DFT results

formula; symmetry; case; experimental value; theory; remark; result
sodium lutetium sulfide; R-3m, No. 166; -; volume 21.69 Å³/atom (300 K, diffraction); GGA-PBE; -; atomic volume 22 Å³ per atom
D023 ZrAl3; I4/mmm; -; a = 4.014, c = 17.315 Å (powder X-ray diffraction); BEEF-vdW; -; "cell length a 4.014 Å; unit-cell edge length c 17.291 Å"
B2 IrY; Pm-3m, No. 221; -; formation enthalpy -132 kJ/mol (powder, direct synthesis calorimetry at 1473 K); BEEF-vdW, with its ensemble's spread; -; formation energy from the elements -0.8 eV per atom
D022 Ni3V; I4/mmm, No. 139; -; a = 3.55 Å (TiAl3 type (DO22)); r²SCAN; -; "cell length a 3.488 Å; unit-cell edge length c 7.129 Å"
orthorhombic lithium copper vanadate; -; r2SCAN+U relaxed structure; -; HSE; on the structure from r²SCAN+U; high-frequency relative permittivity 4.22
terbium tetraboride; P4/mbm, No. 127; -; a = 7.118, c = 4.029 Å (tetragonal); HSE06+D3; -; "cell length a 7.024 Å; unit-cell edge length c 3.976 Å"
zinc-blende GaAs; F-43m; -; band gap 1.4 eV (cubic, 298 K); HSE; -; calculated direct band gap 1.27 eV
beta-germanium(IV) sulfide; -; based on the r²SCAN-rVV10 crystal structure; GeS2 (amorphous): optical gap 3.07 eV; LAK; -; calculated band-gap energy 3.1 eV
MgAl2O4 spinel; Fd-3m; -; longitudinal speed of sound 9.776 km/s (spinel, single crystal, 298 K, Hill average from single-crystal elastic constants, ultrasonic pulse), transverse speed of sound 5.471 km/s (spinel, single crystal, 298 K, Hill average from single-crystal elastic constants, ultrasonic pulse), Debye temperature 863 K (spinel, single crystal, 298 K, from elastic constants, Hill average from single-crystal elastic constants, ultrasonic pulse); revPBE; -; "longitudinal sound speed 9.38 km/s; speed of sound (shear) 5.28 km/s; Debye temp. 800 K"
ZnHo2BaO5; Pnma, No. 62; -; -; B3LYP; 4f levels left out; calculated band-gap energy 5.1 eV
Rb3Nb2AsSe11; Cc; -; -; HSE; -; "cell length a 15.292 Å; unit cell dimension b 13.819 Å; unit-cell edge length c 10.195 Å; β 98.41 deg"
L12 Rh3Sc; -; -; volume 14.81 Å³/atom (diffraction); r2SCAN+D3; -; atomic volume 15 Å³ per atom
alpha-copper indium diselenide; -; -; a = 5.77, c = 11.55 Å (experimental value quoted from Hahn et al.); PBE0; -; "cell length a 5.822 Å; unit-cell edge length c 11.715 Å"
cesium tetrachloromercurate; Pnma, No. 62; -; a = 9.814, b = 7.602, c = 13.42 Å (295 K, diffraction, on the paper's own axes); LAK; -; "cell length a 9.964 Å; unit cell dimension b 7.511 Å; unit-cell edge length c 13.394 Å"
half-Heusler BiPdEr; -; -; -; PBE0; 4f levels left out; calculated direct band gap 0.58 eV
α-stannous oxide; P4/nmm, No. 129; -; volume 17.46 Å³/atom (diffraction); optB88-vdW; -; atomic volume 18 Å³ per atom
Rb2In2(Te4O10)(TeO3)2; P-1; -; -; r²SCAN; -; formation energy from the elements -1.4 eV per atom
Cs2TlAgBr6; Fm-3m; -; a = 11.08 Å; vdW-DF2; -; cell length a 11.555 Å
fluorite-type SrCl2; Fm-3m; on the r2SCAN+rVV10 structure; refractive index 1.6; HSE; on the structure from r²SCAN+rVV10, of the electrons alone, at long wavelengths; "RI 1.66; double refraction 0.000"
Nb5Si3; I4/mcm; -; formation enthalpy -485.3 kJ/mol (298 K); PET-MAD (a learned potential that was trained on r2SCAN), at its own relaxed structure and not DFT's; -; formation energy from the elements -0.7 eV per atom
beta-FeB; Pnma; -; formation enthalpy -71.13 kJ/mol (298 K); r²SCAN; -; formation energy from the elements -0.2 eV per atom
B2 cesium iodide; -; -; highest zone-centre phonon 63.7 cm⁻¹ (give or take 1.7); revTPSS; without LO-TO splitting; highest phonon wavenumber at q = 0 (without LO–TO splitting) 54 1/cm
tetragonal strontium dicarbide; -; -; -; r2SCAN+rVV10; -; cohesive energy (Ec) 5.93 eV per atom
rock-salt YS; Fm-3m; -; volume 20.65 Å³/atom (diffraction); LAK; -; atomic volume 22 Å³ per atom
Mn3Sm2Sb4S12; C2/m, No. 12; -; volume 22.05 Å³/atom (293 K, diffraction); SCAN; -; atomic volume 22 Å³ per atom
strontium nitrate; Pa-3, No. 205; -; refractive index 1.588 (single crystal, at 589 nm, 298 K); revPBE; of the electrons alone, at long wavelengths; "RI 1.54; double refraction 0.000"
Cu2PbO2; C2/c, No. 15; -; a = 8.223, b = 8.289, c = 6.015 Å (diffraction, on the paper's own axes); r2SCAN0; -; "cell length a 8.193 Å; unit cell dimension b 8.399 Å; unit-cell edge length c 5.943 Å; β 132.42 deg"
TbRbSe2; R-3m, No. 166; -; volume 30.37 Å³/atom (153 K, diffraction); HSE06+D3; -; atomic volume 29 Å³ per atom
AlTa4C3 MAX phase; -; -; a = 3.09, c = 23.7 Å (β); BLYP; -; "cell length a 3.178 Å; unit-cell edge length c 24.380 Å"
rock-salt barium monoxide; Fm-3m, No. 225; -; formation enthalpy -553.5 kJ/mol; r2SCAN+D3; -; formation energy from the elements -2.8 eV per atom
cubic spinel cadmium indate; -; -; a = 9.167 Å (spinel); HSE; -; cell length a 9.192 Å
Ba2B6O9(OH)4; P21; -; volume 9.86 Å³/atom (296 K, diffraction); GGA-PBE; -; atomic volume 10 Å³ per atom